Within an estimate of Ce³⁺'s light (PBEsol ΔSCF and a learned potential's force constants, scaled to measurement), monoclinic BaNa2O6Si2 (#4) is found to have a predicted energy of the 5d–4f luminescence of Ce³⁺ of 3.64 eV. Within an estimate of Ce³⁺'s light (PBEsol ΔSCF and a learned potential's force constants, scaled to measurement), orthorhombic C2GdKO6 (#26) is found to have a predicted energy of the 5d–4f luminescence of Ce³⁺ of 3.33 eV.